DFT results

| Formula | Space group | System | Functional | Remark | Result | observed |
|---|---|---|---|---|---|---|
| TaAu5 | C2/m | at 3 gigapascals | DFT-LDA | - | density of states within about 0.2 eV of the Fermi energy 0.438 states/eV per atom | - |
| MgAs4 | P21/c | - | r2SCANh | - | volume 23.3 Å³/atom | MgAs4 (P41212): volume = 22.91 Å³/atom (diffraction) |
| TiNb2Mo | F-43m | - | MS0 | - | density of states within about 0.2 eV of the Fermi energy 1.483 states/eV per atom; mean carrier speed at the Fermi energy 4.485 10⁵ m/s | - |
| Zr2VN | Immm | - | HSE06 hybrid DFT | doubtful: it includes the strain energy of another functional's geometry | formation energy per atom -0.87 eV atom⁻¹ | - |
| CaZrF6 | R-3 | on the lattice of CaTiF6 | DFT (PBEsol) | - | frequency of the lowest Γ-point optical mode (negative values denote imaginary frequencies) 61.02 cm^-1; direction-averaged optical dielectric constant 2.087; n_avg (long-wavelength limit, mean over directions) 1.444; linear birefringence (e-ray index minus o-ray index) -0.004 | - |
| Mg5SSe4 | Immm | uniaxial ε_[010] = +3.6%, ε⊥ = 0 | HSE06 hybrid DFT | - | theoretical direct gap Eg,dir 2.783 eV | - |
| Cu2CdSnSe2Te2 | Fmm2 | - | BEEF-vdW | - | formation energy per atom -0.28 eV atom⁻¹ | - |
| TiNbGe4 | F222 | - | r2SCAN+SOC | - | density of states within about 0.2 eV of the Fermi energy 0.333 states/eV per atom | - |
| NaAgGa2O4 | R-3m | (1+1) SL | WC | - | onset energy of strong light absorption (abs. coeff. 10/μm) 2.948 eV; optical reflectivity at a wavelength of 589 nm 19.06 %; real refractive index (589 nm) 2.540; imaginary refractive index (589 nm) 0.142; real refractive index (193 nm) 1.635; imaginary refractive index (193 nm) 0.555 | - |
| TiAgCu4 | F-43m | - | PET-OMat-S (machine-learned potential) | - | vL (polycrystal) 5.067 km s⁻¹; isotropic aggregate VS 2.743 km s⁻¹; θD^el 382.9 K | - |
| YZrLi2 | Fm-3m | - | HSE06 hybrid DFT | - | density of states within about 0.2 eV of the Fermi energy 1.034 states/eV per atom; mean carrier speed at the Fermi energy 3.010 10⁵ m/s; Voigt–Reuss–Hill shear modulus 26.66 GPa; modulus of elasticity (Hill average) 66.45 GPa; elastic stiffness constant C11 68.44 GPa; elastic stiffness constant C12 31.24 GPa | - |
| Ag2InGaSe4 | I-4 | - | HSE06 hybrid DFT | - | volume 26.7 Å³/atom | - |
| ZnAg3Zr4Bi4 | I4mm | - | BEEF-vdW | - | density of states within about 0.4 eV of the Fermi energy 0.847 states/eV per atom | - |
| RbAgS | P63/mmc | - | MN15 | - | theoretical bandgap 2.74 eV | - |
| zircon-type LuVO4 | - | - | MS-B86bl | - | volume 13.1 Å³/atom | volume = 12.80 Å³/atom (298 K, diffraction) |
| TiMoCAs | P63mc | - | HSE06 hybrid DFT | - | volume 12.9 Å³/atom | - |
| MoVS2Se2 | P3m1 | at 3 GPa | BEEF-vdW | - | magnetization M 0.15 μB per atom | - |
| B5N3As2 | Imm2 | at the lattice parameters of B5N3P2 | HSE06 hybrid DFT | - | theoretical bandgap 0.00 eV | - |
| MgCd3S3Se | P3m1 | (0001) biaxial strain, ε∥ = +2.4%, ε⊥ = 0 | DFT (PBEsol) | doubtful | direction-averaged optical dielectric constant 5.984; n_avg (long-wavelength limit, mean over directions) 2.446 | - |
| Y3BiSe4F4 | P3m1 | - | rVV10 | - | directionally averaged hole effective mass (harmonic mean) 0.631 mₑ; Voigt–Reuss–Hill shear modulus 33.62 GPa; modulus of elasticity (Hill average) 87.14 GPa; elastic stiffness constant C11 145.5 GPa; elastic stiffness constant C12 79.33 GPa; elastic stiffness constant C13 35.27 GPa | - |
| NbAgAu3 | Cm | - | r2SCAN meta-GGA | - | volume 17.4 Å³/atom | - |
| Mo4CoSi | I422 | - | MACE-MPA-0 (machine-learned potential) | - | formation energy per atom -0.18 eV atom⁻¹ | - |
| Ca2CdSbBi | Cmc21 | - | DFT (PBEsol) | without LO-TO splitting | highest Γ-point phonon frequency 228 cm^-1 | - |
| Ba3Ca3Bi2SbH3 | R32 | at 2 gigapascals | r2SCAN meta-GGA | - | frequency of the lowest Γ-point optical mode (negative values denote imaginary frequencies) 44.76 cm^-1 | - |
| CaCd3 | Pm-3m | - | HSEsol | - | volume 24.1 Å³/atom | - |
| PtSnO | P3m1 | - | HSE06 hybrid DFT | - | density of states within about 0.2 eV of the Fermi energy 0.215 states/eV per atom; mean carrier speed at the Fermi energy 5.239 10⁵ m/s | - |
| CaZrO3 | R-3c | - | HSE06 hybrid DFT | - | formation energy per atom -3.44 eV atom⁻¹ | CaZrO3 (Pnma): formation enthalpy = -1767 kJ/mol (298 K, Kubaschewski's thermochemical tables) |
| K2Na2ThS4 | C2/m | - | r2SCAN meta-GGA | - | ε(0) 7.9 | - |
| LiGaC | F-43m | - | TM | - | electron band mass 0.29 mₑ | - |
| BaPdSiGe2 | I4mm | +1% biaxial strain in the (100) plane | DFT (PBEsol) | - | density of states within about 0.2 eV of the Fermi energy 0.380 states/eV per atom; strain energy 1.783 meV atom⁻¹; mean in-plane stress σ∥ (positive = tensile) 1.324 GPa | - |
| Ta2WNb2 | I4mm | - | r2SCAN meta-GGA | - | phonon-limited basal-plane resistivity at 300 K 13.29 μΩ cm; phonon-limited resistivity along the c axis at 300 K 18.32 μΩ cm; electron-phonon coupling constant λ 0.875; 300 K electron mean free path 4.044 nm | - |
| HfZn | P4/mmm | - | r2SCAN meta-GGA | - | mass per unit volume 11.49 g/cm³; mean distance to the closest neighbouring atom 2.840 Å; lattice constant a 3.277 Å; cell parameter along the c axis 3.283 Å; average of the 12 shortest interatomic distances from the Hf site 2.985 Å | - |